compound & symmetry & case & measured & theory & remark & calculated band gap [eV] \\
\hline
PbZrO3 & #99 & on the lattice of PbTiO3 & - & TPSS & - & 2.1 \\
NiRu2 & #139 & - & - & LAK & - & 0.0 \\
NiCu2 & #139 & - & - & LAK & - & 0.0 \\
ordered YIn0.5Ga1.5N3 & #157 & -1% biaxial strain in the (0001) plane & - & HSE06@PBE & - & 2.1 \\
ordered Mg0.25Hg0.25Zn0.5Te & #115 & -0.75% uniaxial strain along [100] & - & r2SCAN meta-GGA & - & 1.2 \\
Sc2Cd2CP2 & #187 & - & - & rVV10 & - & 0.0 \\
vacancy-ordered double perovskite K2PtBr6 & #225 & - & - & HSE06@PBE & - & 1.8 \\
trigonal Se & P3121 & - & band gap = 1.8 eV (0 K) & r²SCAN+D3(BJ) & - & 1.1 \\
LiSbTe2 & #51 & - & - & DFT-LDA & - & 0.0 \\
GeSi2 & #164 & -3.6% biaxial strain in the (0001) plane & - & HSE06 hybrid DFT & - & 0.4 \\
ordered AgGaS0.5Se1.5 & #156 & on the lattice of In2Ga2SSe3 & - & r²SCAN+D4 & - & 0.0 \\
BaPbHfZrO6 & Pmmm & +3% biaxial strain in the (001) plane & - & HSE06@PBE & - & 4.7 \\
ordered CdS0.25Se0.25Te0.5 & #6 & - & - & HSE06@PBE & - & 0.8 \\
ordered Ba0.5Sr0.5ZrO3 & #38 & -2.4% uniaxial strain along [001] & - & HSE06 hybrid DFT & - & 4.7 \\
TiO2 & #225 & on the lattice of ZrO2 & unstrained TiO2 (phase not stated): band gap = 3.2 eV & optB88-vdW & - & 1.0 \\
Ag2PbO2 & #15 & - & - & LAK & - & 1.7 \\
LaYCo4Au4As4 & #6 & +2% uniaxial strain along [100] & - & DFT-LDA & - & 0.0 \\
ordered Hf0.5Ti0.5O2 & #119 & - & Hf0.5Ti0.5O2 (orthorhombic, Pbcn): optical gap = 3.42 eV (film, annealed, indirect allowed transition, XPS Hf:Ti 0.38:0.62, optical absorption) & DFT (PBEsol) & - & 2.2 \\
ordered Cd0.5Zn0.5Se & #115 & - & Cd0.5Zn0.5Se (alloy, F-43m): band gap = 2.1 eV (experimental value quoted from Adachi's 2009 compilation) & LDA (VWN) & - & 0.4 \\
GeSe & - & sheet, +0.75% biaxial strain in its plane & - & WC & - & 1.1 \\
TiSnS2Se2 & #156 & -2% biaxial strain in the (0001) plane & - & DFT-LDA & - & 0.0 \\
ordered ZnS0.25Se0.75 & #156 & - & - & r2SCAN meta-GGA & - & 2.0 \\
ordered Mo0.25W0.75S1.5Se0.5 & #8 & +1.6% uniaxial strain along [001], other dimensions held & - & PBE+D3(BJ) & - & 0.8 \\
ordered CdS0.5Se0.5 & #38 & - & - & HSE03 & - & 0.5 \\
chalcopyrite LiInSe2 & #122 & - & LiInSe2 (Pna21): band gap = 2.85 eV & PBE0@PBE & - & 3.1 \\
pyrochroite H2MnO2 & P-3m1 & - & - & HSE06 hybrid DFT & not the ground state & 2.8 \\
Ca3PbF8 & Cmmm & +1.5% biaxial strain in the (001) plane & - & HSE06@PBE & - & 6.4 \\
CdCr2Se4 spinel & - & - & band gap = 1.3 eV (300 K) & HSEsol & - & 1.2 \\
RuFe3C4 & #146 & -2.25% biaxial strain in the (11-20) plane, other dimensions held & - & GLLB-SC & doubtful: the k-points may have missed a band edge, or a crossing of bands & 0.5 \\
Si4Ge2CSn & #156 & P3m1 order with 8% unlike pairs & - & DFT (PBEsol) & - & 0.0 \\
MoSiC2 & P63mc & +1% biaxial strain in the (10-10) plane & - & AM05 & - & 0.0 \\
ordered Al0.5In0.5P & #123 & - & Al0.5In0.5P (zincblende random alloy, F-43m): smallest direct gap = 2.6 eV (film, low-temperature optical absorption) & DFT (PBEsol) & - & 0.0 \\